Compound; Space group; Case; Theory; Theoretical smallest direct gap [eV]; expt.
Cu₂CdGeS₂Se₂; Fmm2, No. 42; -; LAK; 0.754; -
CaSiN2; I-42d; -; hybrid DFT (HSE06); 5.552; CaSiN2 (Pbca): optical gap 4.5 eV (at an unstated temperature, by diffuse reflectance)
InSiCN; P3m1, No. 156; -; SCAN; 1.853; -
Ca2MgPAs; Cmc21; +0.8% biaxial strain in the (010) plane; WC; 1.501; -
CsRb₅Au₂Br₄; C2/m, No. 12; biaxial ε∥ = -0.5%, (001) plane; DSH+SOC; 4.762; -
In₂Ga₂AsP₃; P3m1, No. 156; fixed In₂Al₂AsP₃ cell; hybrid DFT (HSE06); 0.853; -
GaAlN₂; P3m1, No. 156; -; HSE06@PBE; 4.218; -
Li2O; Fm-3m; +1.5% uniaxial strain along [001]; DFT (PBEsol); 5.235; -